Simulation summary

ordered HgTe₀.₅S₀.₅ in P1, [100] axis strained uniaxially by +2.4% by PBEsol => cell volume per atom 27.1 Å³/atom
Sb₂AsS₂ in C2/m, (001) in-plane biaxial strain of +0.75% by rVV10 => cell volume per atom 25.9 Å³/atom; vs lab value: unstrained Sb2AsS2 (C2/m): volume = 24.04 Å³/atom (diffraction)
manganese gold nitride (Mn₃AuN) in P-4m2 by MACE-MPA-0 (machine-learned potential) => cell volume per atom 12.5 Å³/atom
C₄H₅N₂O₃P in P2₁/c, under an applied pressure of 4 GPa by rVV10 => cell volume per atom 8.7 Å³/atom; vs lab value: C4H5N2O3P (P21/c) at ambient pressure: volume = 10.90 Å³/atom (293 K, diffraction)
gold copper fluoride (AuCuF₆) in R-3 by r2SCAN => cell volume per atom 13.8 Å³/atom
V-Pd compound V₃Pd in Pm-3m by PET-OMat-S (machine-learned potential) => cell volume per atom 14.0 Å³/atom; vs lab value: V3Pd (Pm-3n): volume = 14.07 Å³/atom (diffraction)
ZrNb₂Si₂C₅ in P3m1 by vdW-DF2 => cell volume per atom 13.9 Å³/atom
magnesium yttrium telluride (Mg₃YTe₄) in Cmmm, (001) in-plane biaxial strain of +3% by SCAN => cell volume per atom 28.6 Å³/atom
In-Mn-Rh compound InMn₂Rh₃ in P4/mmm, [001] axis strained uniaxially by +0.8% by PBEsol => cell volume per atom 14.3 Å³/atom
Zn8SeTe7 in Pmm2 by PET-OMat-S (machine-learned potential) => cell volume per atom 28.8 Å³/atom
strontium platinum silicide (Sr₂Pt₄Si₃) in I-4m2 by PBEsol => cell volume per atom 19.1 Å³/atom
indium thallium fluoride (InTlF₆) in R-3 by r2SCAN => cell volume per atom 15.0 Å³/atom